hexagonal InGaBP3 (space group P6_3mc, No. 186), -1% biaxial strain in the (0001) plane; sX-LDA; calculated band gap E_g 0.28 eV
rhombohedral P (phosphorus) (space group R-3m, No. 166); r2SCAN+D3(BJ) (remark: without LO-TO splitting); highest optical phonon frequency at Γ 617 cm-1 [experimental value: P (orthorhombic A17 black phosphorus, Cmce): highest zone-centre phonon 467 cm⁻¹ (Raman)]
WMoPt2 (space group P4/mmm); r²SCAN; cell volume per atom 15.3 Å³ per atom
hexagonal TiRu3 (space group P6_3/mmc, No. 194); MACE-MPA-0 (machine-learned potential); lowest zone-centre optic mode frequency (negative when imaginary) 50.42 cm-1
YScNi4Ga2 (space group P-6m2); GGA-PBEsol; bulk modulus B 116 GPa
Al4NPAs2 (space group P-42m), +1% biaxial strain in the (001) plane; TM; strain energy 1.535 meV atom⁻¹; ⟨σ_∥⟩ (tension positive) 1.371 GPa
K2TlCl3 (space group Immm); AK13; average electronic part of the relative permittivity 2.422; n_∞ (orientational average) 1.556
cubic VWTiRu (space group F-43m, No. 216); PET-OMAD-S (machine-learned potential) (remark: without LO-TO splitting); highest optical phonon frequency at Γ 296 cm-1
WC-type ruthenium monoboride, -1% biaxial strain in the (10-10) plane; AM05; cell volume per atom 9.7 Å³ per atom
rhombohedral RbTlS (space group R3m, No. 160); HSE06; heat of formation -0.75 eV atom⁻¹
tetragonal Pd2Ag2Al (space group I4/mmm, No. 139); optB88-vdW; heat of formation -0.48 eV atom⁻¹
tetragonal K2PdCl4 (potassium tetrachloropalladate(II)) (space group P4/mmm, No. 123); PBEsol+DMFT; maximum long-time d-shell magnetic moment in the paramagnetic phase 0.011 μB; largest instantaneous d-shell magnetic moment 0.806 μB